Simulation summary

Ga$_4$Al$_4$As$_7$Sb (space group Pm), -2% uniaxial strain along [001]
functional: DFT (PBEsol)
lattice constant a: 7.050 Å
lattice constant b: 4.066 Å
lattice constant c: 13.15 Å
density: 4.615 g/cm³
mean distance to the nearest neighbour: 2.446 Å
shortest distance from As to its first shell of neighbours: 2.417 Å

SrFCl (space group P4/nmm), on the lattice of BaFCl
functional: DFT (PBE)
mean electron mass: 0.40 m_e

GeSi$_2$O$_6$ (space group C2), +0.5% biaxial strain in the (001) plane
functional: HSE06@PBE
calculated smallest direct gap: 6.670 eV

TiO$_2$ (space group P4$_2$/nmc), at 4 GPa
functional: PET-MAD-S 1.6 (machine-learned potential)
volume: 9.6 Å³/atom
experimental value: TiO2 (P42/mnm) at ambient pressure: volume 10.41 Å³/atom (diffraction)

Al$_2$PAs (space group R3m)
functional: SevenNet-0 (machine-learned potential)
lowest optical phonon at the zone centre (negative if imaginary): 68.69 cm⁻¹

Mo$_2$S$_3$Se (space group P3m1), -0.5% uniaxial strain along [11-20]
functional: PBE+D3(BJ)
lattice constant a: 3.178 Å
lattice constant c: 12.24 Å
density: 5.712 g/cm³
mean distance to the nearest neighbour: 2.419 Å
shortest distance from Mo to its first shell of neighbours: 2.394 Å
longest distance from Mo to its first shell of neighbours: 2.520 Å

Sn$_2$GeSiO$_8$ (space group Pmmm), -1% biaxial strain in the (100) plane
functional: DFT (PBE)
volume: 10.7 Å³/atom

In$_3$P$_2$As (space group I$\bar{4}$m2)
functional: PET-OMat-S (machine-learned potential)
lowest optical phonon at the zone centre (negative if imaginary): 55.67 cm⁻¹

Ca$_2$PI (space group R$\bar{3}$m), +1.2% uniaxial strain along [11-20]
functional: DFT (PBE)
remark: without LO-TO splitting
top optical phonon: 246 cm-1

ZrCr$_2$N$_3$ (space group Immm)
functional: SevenNet-l3i5 (machine-learned potential)
lowest optical phonon at the zone centre (negative if imaginary): -48.54 cm⁻¹

GaFeO$_3$ (space group R$\bar{3}$)
functional: DFT (PBEsol)
volume: 9.9 Å³/atom

Hg-1223 (HgBa$_2$Ca$_2$Cu$_3$O$_8$), +1.6% uniaxial strain along [100]
functional: MACE-MPA-0 (machine-learned potential)
volume: 15.6 Å³/atom

InAlP$_2$ (space group P3m1), -2% biaxial strain in the (11-20) plane
functional: DFT (PBE)
calculated smallest direct gap: 1.543 eV
experimental value: Al0.5In0.5P (alloy, F-43m): smallest direct gap 2.69 eV (film, 5 K)

Mg$_2$CdHg$_3$O$_6$ (space group R3)
functional: MACE-MPA-0 (machine-learned potential)
elastic constant C44: 12.31 GPa

SnHf$_2$SiO$_8$ (space group P2)
functional: DFT (PBE)
energy of formation: -2.76 eV/atom

Al$_4$Se$_3$S (space group P3m1)
functional: PBEsol+D3(BJ)
volume: 23.0 Å³/atom